Calculated properties

Task: estimate the r2SCAN meta-GGA result for Ca8FeGe in P4/nmm.
Answer: formation energy per atom -0.11 eV per atom

Task: estimate the r2SCAN meta-GGA result for FeAlN2 in I-42d.
Answer: volume 10.8 A^3/atom

Task: estimate the r2SCAN+rVV10 result for GaPSe4 in P-42c.
Answer: volume 27.6 A^3/atom

Task: estimate the r2SCAN meta-GGA result for the (0 0 1) surface of Tl2PbBiIn3S8 in C2/m.
Answer: γ_surf 0.14 J/m2

Q: What does r2SCAN+rVV10 give for stannous selenide in P41212?
A: The volume is 26.7 A^3/atom.
In the lab, SnSe (Fm-3m) shows a volume of 27.27 Å³/atom (diffraction).

Task: estimate the r2SCAN+rVV10 result for the (11-20) surface of ScSbS3 in R3m.
Answer: γ_surf 0.74 J/m2

Task: estimate the r2SCAN meta-GGA result for the (001) surface of Cs2LiTaO4 in Fddd.
Answer: E_vac − E_VBM 5.11 eV

Task: estimate the r2SCAN meta-GGA result for KMgCrO4F in Pna21 (temperature: 300).
Answer: Γ_4ph/Γ_total of heat-carrying phonons at room temperature (r2SCAN, BTE) 18.8 % and mean free path above which phonons carry half of the heat at room temperature (Boltzmann transport, r²SCAN) 10.3 nm